Simulation summary

Crystal	Symmetry	Case	observed	Functional	Remark	Result
Sr2ThCu2S5	C2/m	-	-	MACE-MPA-0 (machine-learned potential)	-	G_Hill 22.71 GPa; Hill-averaged Young's modulus 58.11 GPa; ν (Hill average) 0.279; polycrystalline longitudinal sound velocity 3.832 km s⁻¹; vt (polycrystal) 2.120 km s⁻¹; elastic Debye temperature θD 247.9 K
SrCuO2	Cmmm	-	SrCuO2 (Cmcm): optical gap = 1.42 eV (roughly, for light polarised along the Cu–O chains, at 300 K, by optical absorption and photoreflectance, on a single crystal)	DFT-HSE06	-	calculated E_gap 0.00 eV
AuMn3N	#115	-	-	DFT-PBEsol	-	vt (polycrystal) 2.775 km s⁻¹; elastic Debye temperature θD 405.1 K
ZrCu2STe2	#12	-	-	DFT-r2SCAN	-	me* 0.93 m₀
Y6N3S2O	C2/m	-	-	HSE12s+SOC	-	cell volume per atom 16.4 A^3/atom
rhombohedral perovskite CsGeCl3	-	-	-	DFT-r2SCAN	-	cell volume per atom 32.1 A^3/atom
AgGeSeS2	C2/m	+3% biaxial strain in the (001) plane, other dimensions held	-	r2SCAN+SOC	-	DOS within ~0.2 eV of EF 0.634 states/eV per atom
TiCo4Au	F-43m	-	-	r2SCAN+rVV10	doubtful	enthalpy of formation -0.16 eV/atom
LaMn2Si2	I4/mmm	-	net moment = 0.688 μB/atom (give or take 0.08, the ferromagnetic component of a canted order, at 3 K, by neutron diffraction, on a powder)	optB86b-vdW	-	net spin moment 0.68 μB/atom
LuY2Cu	P4/mmm	-	-	vdW-DF2	-	enthalpy of formation -0.12 eV/atom
delafossite InAgO2	#166	+1.6% biaxial strain in the (11-20) plane	unstrained InAgO2 (3-layer polytype, R-3m): smallest direct gap = 3.0 eV (powder, diffuse reflectance)	DFT-PBEsol	doubtful: the gap is so narrow that the bands may be crossed or inverted	calculated Eg (direct) 0.854 eV
Y2AsN	#123	-	-	DFT-PBEsol	doubtful: the cell and its end members may not have kept one structure	ΔE_mix vs. Fm-3m YN and Fm-3m YAs 455.7 meV atom⁻¹
NiCu2	#63	-	-	DFT-HSE06	-	calculated E_gap 0.00 eV
Cu2Co	#164	-	-	PET-OMat-S (machine-learned potential)	-	maximum zone-centre phonon frequency ω_max of the modelled cell 267.0 1/cm
YAuGa	P63/mmc	-	-	MACE-MPA-0 (machine-learned potential)	without LO-TO splitting	highest optical phonon frequency at Γ 188 1/cm
MoTaCN	#164	-	-	WC	-	enthalpy of formation -0.54 eV/atom